A sheet of Sc$_{2}$Se$_{3}$ (bilayer, parallel stacking, Se over Se) was studied in r2SCAN+D3(BJ), where its VBM depth below vacuum equals 6.66 eV.
cubic SnTi$_{3}$ [Pm$\bar{3}$n, No. 223] was studied in PBEsol+DMFT, where its calculated bandgap energy equals 0.00 eV.
trigonal Co$_{2}$GeMn$_{2}$Si [P$\bar{3}$m1, No. 164] (2:2 superlattice) was studied in PBEsol, where its volume equals 11.3 Å3/atom.
monoclinic FeScSeSi [C2/m, No. 12] (2:2 superlattice) was studied in BEEF-vdW, where its density of states within about 0.4 eV of the Fermi energy equals 0.518 states/eV per atom, its near-E$_{F}$ spin polarization equals -49.67 % and its maximum atom-resolved spin moment equals 2.730 μB.
hexagonal CuLuSi [P6$_{3}$/mmc, No. 194] was studied in r2SCAN, where its lattice parameter a equals 4.068 Å, its c-axis lattice parameter equals 7.299 Å, its density equals 8.464 g/cm^3, its nearest-neighbor distance averaged over all atoms equals 2.557 Å and its avg. distance from Lu to its 12 NNs equals 2.974 Å. Experimentally, it has a = 4.13, c = 7.04 Å (diffraction).
tetragonal Sn$_{3}$Te [P4/mmm, No. 123] was studied in rMS-RPBEl, where its heat of formation equals -0.08 eV atom⁻¹.
Within PBEsol, tetragonal AgAuPd$_{4}$Sn$_{2}$ [P4/nmm, No. 129] (2:2 superlattice) is found to have a density of states within about 0.4 eV of the Fermi energy of 0.404 states/eV per atom.
MoSi2-type AlAu$_{2}$ [I4/mmm, No. 139] was studied in optPBE-vdW, where its volume equals 17.1 Å3/atom.
Ba2Zn [I4/mmm] was studied in r2SCAN, where its volume equals 43.7 Å3/atom.
monoclinic As$_{2}$CCsK [C2/m, No. 12] (4:4 superlattice) was studied in HSE06 (remark: doubtful), where its reciprocal of the direction-averaged inverse hole effective mass equals 1.140 mₑ.
orthorhombic AlHf$_{3}$ [Pmmn, No. 59] was studied in PBEsol, where its density of states within about 0.4 eV of the Fermi energy equals 0.800 states/eV per atom.
Within revTPSS, Au2In2Bi [P-3m1] is found to have a calculated bandgap energy of 0.00 eV.
orthorhombic Ge$_{2}$TiZr [Pmma, No. 51] was studied in PBEsol, where its lattice parameter a equals 7.612 Å, its length of lattice vector b equals 3.811 Å, its c-axis lattice parameter equals 4.722 Å, its density equals 6.895 g/cm^3, its nearest-neighbor distance averaged over all atoms equals 2.694 Å and its avg. distance from Ge to its 12 NNs equals 2.920 Å.
trigonal Bi$_{2}$GaGe$_{2}$InSe$_{2}$ [P3m1, No. 156] (1:1 superlattice) was studied in r2SCAN+D3(BJ) (remark: doubtful), where its conduction-band effective mass equals 0.56 mₑ.
Within PBEsol, Sr6SnSiO2 [P4/mmm] (1 + 1 superlattice) is found to have a Hill-averaged shear modulus G$_{H}$ of 39.75 GPa, a Hill Young's modulus E$_{H}$ of 94.48 GPa, a Poisson's ratio (Voigt–Reuss–Hill average) of 0.188, a longitudinal wave velocity of the polycrystalline aggregate of 4.756 km s⁻¹, a transverse sound velocity v$_{t}$ of the polycrystalline aggregate of 2.947 km s⁻¹ and an elastic Debye temperature θ$_{D}$ of 328.4 K.
trigonal BiCdSbZn$_{2}$ [P$\bar{3}$m1, No. 164] (2:2 superlattice) was studied in rSCAN, where its density of states within about 0.4 eV of the Fermi energy equals 0.288 states/eV per atom.